DFT results

When SnGeCSi5 (No. 16) (+3% [001] uniaxial strain) is calculated with DFT-PBEsol, the V/N is 19.1 Å3/atom.

When TaMoRuCo4Rh (No. 38) (-1.5% [100] uniaxial strain) is calculated with DFT-HSE06, the V/N is 12.1 Å3/atom.

We ran PET-MAD-S 1.6 (machine-learned potential) on calcium gallium sulfide (No. 87) and found that its V/N is 23.8 Å3/atom. When CaGa2S4 (P21/c) is measured, the volume is 22.55 Å³/atom (270 K, diffraction).

We ran r²SCAN+D3(BJ) on Hf4SnS7Se3 (No. 156) (+1.6% [11-20] uniaxial strain) and found that its V/N is 23.5 Å3/atom.

When BaAuSn3 (No. 107) is calculated with MACE-MPA-0 (machine-learned potential), the V/N is 29.8 Å3/atom. As measured, it has a volume of 27.75 Å³/atom (293 K, diffraction).

We ran rVV10 on C10H6B2F4N4 (No. 12) and found that its V/N is 10.3 Å3/atom. In the lab, it shows a volume of 10.73 Å³/atom (150 K, diffraction).

We ran DFT-r2SCAN on Si7Ge2Sn5 (R3m) (-1.6% biaxial strain in the (10-10) plane) and found that its V/N is 24.9 Å3/atom.

When PbHg4S3Se2 (No. 44) is calculated with DFT-PBEsol, the V/N is 28.4 Å3/atom.

We ran DFT-r2SCAN on NaNbTe2 (No. 187) and found that its V/N is 25.7 Å3/atom.

When Ir3RuO8 (No. 71) is calculated with MACE-MPA-0 (machine-learned potential), the V/N is 11.1 Å3/atom.

We ran DFT-PBEsol on rock-salt stannous sulfide (No. 225) (external pressure of 3 GPa) and found that its V/N is 22.7 Å3/atom. In the lab, SnS (Fm-3m) at ambient pressure shows a volume of 24.39 Å³/atom (diffraction).

We ran DFT (LDA) on Hf6NiBi2 (No. 189) and found that its V/N is 20.3 Å3/atom.

When Al4CN2O (No. 121) is calculated with DFT-r2SCAN, the V/N is 10.8 Å3/atom.

When In5N4P (No. 160) is calculated with GFN1-xTB (tight binding), the V/N is 19.1 Å3/atom.

When W6Ni7 (R-3m) (+0.5% biaxial strain in the (0001) plane) is calculated with DFT-r2SCAN, the V/N is 12.8 Å3/atom.

When Au2CdGeS4 (No. 121) is calculated with AM05, the V/N is 22.3 Å3/atom.

When Re3Ir (No. 221) (biaxial ε∥ = -2%, (001) plane) is calculated with DFT-PBEsol, the V/N is 14.1 Å3/atom.

We ran vdW-DF on cesium tetrafluoromanganate(II) (No. 139) and found that its V/N is 21.1 Å3/atom.

We ran DFT-PBEsol on Ba3Au4In2 (No. 12) (-1.6% [010] uniaxial strain) and found that its V/N is 28.2 Å3/atom.

We ran PET-OMat-S (machine-learned potential) on VCr2InB4 (No. 47) and found that its V/N is 9.8 Å3/atom.

When CdMnTe2 (No. 8) is calculated with DFT-PBEsol, the V/N is 31.4 Å3/atom.

When Sc2SnN (No. 194) is calculated with PET-MAD-S 1.6 (machine-learned potential), the V/N is 16.7 Å3/atom.

When TiO2 (R3m) is calculated with r²SCAN+D3(BJ), the V/N is 11.3 Å3/atom. Measurements on TiO2 (P42/mnm) find a volume of 10.41 Å³/atom (diffraction).

We ran EAM (force field) on Zr3Co2Cu (No. 123) (biaxial ε∥ = +0.5%, (001) plane) and found that its V/N is 16.2 Å3/atom.